Mn$_2$PBr (P$\bar{6}$m2, hexagonal) was studied in MACE-MPA-0 (machine-learned potential) (remark: doubtful: it includes the strain energy of another functional's geometry), where its heat of formation equals 0.09 eV per atom.
Within DFT-PBE, MgKAs (P4/nmm, tetragonal) ((100)-plane biaxial strain: +1.5%) is found to have a lowest zone-center optical phonon frequency (negative if imaginary) of 94.45 cm-1.
YGaN$_2$ (P$\bar{6}$m2, hexagonal) was studied in DFT-PBE, where its heat of formation equals -0.89 eV per atom.
Within TPSS, AgBaAs (P6$_3$/mmc, hexagonal) is found to have an average volume per atom of 27.8 Å^3/atom. In the lab, it shows a volume of 27.32 Å³/atom (diffraction).
Ge2CO6 (C222) was studied in HSE06@PBE, where its theoretical E$_g$ equals 5.48 eV.
YScGaN3 (Cm) (on the lattice of YScInN3) was studied in DFT-PBEsol, where its theoretical E$_g$ equals 0.93 eV.
HfGeSi$_2$O$_8$ (I$\bar{4}$m2, tetragonal) was studied in MS2, where its electron band mass equals 0.37 mₑ.
TaVO5 (P2/m) (+2% biaxial strain in the (001) plane) was studied in DFT-PBEsol (remark: doubtful), where its electron band mass equals 1.38 mₑ.
Within HSE06@PBE, GeS (Cmcm) is found to have a theoretical E$_g$ of 0.86 eV. Measurements on GeS (orthorhombic) find a band gap of 1.6 eV (indirect).
Co$_3$CrSi$_4$ (R3, rhombohedral) was studied in PET-OMat-S (machine-learned potential) (remark: without LO-TO splitting), where its top zone-centre optical mode equals 450 cm-1.
Within DFT-HSE06, In2Al3BN6 (P3m1) (on the lattice of Ga2Al3BN6) is found to have a theoretical E$_g$ of 1.26 eV.
LiBS2 (I-42d) was studied in MACE-MPA-0 (machine-learned potential), where its lowest zone-center optical phonon frequency (negative if imaginary) equals 151.7 cm-1.
Within DFT-r2SCAN, SnPdAg$_2$ (Pm, monoclinic) is found to have a density of states N(E) averaged over approximately E$_F$ ± 0.2 eV of 0.350 states/eV per atom.
Within DFT-PBEsol, NbSiC2 (P3m1) is found to have an average volume per atom of 12.1 Å^3/atom.
Within MACE-MPA-0 (machine-learned potential), Bi$_2$LaBa$_3$ (Immm, orthorhombic) is found to have a polycrystalline shear modulus in the Voigt-Reuss-Hill approximation of 13.95 GPa and a Young's modulus (Voigt–Reuss–Hill average) of 34.83 GPa.
Ge2Sc2Te5 (P3m1) was studied in rev-vdW-DF2, where its density of states N(E) averaged over approximately E$_F$ ± 0.4 eV equals 0.244 states/eV per atom and its total energy with respect to the P$\bar{3}$m1 configuration with 29% unlike-atom pairs equals 3.257 meV atom⁻¹.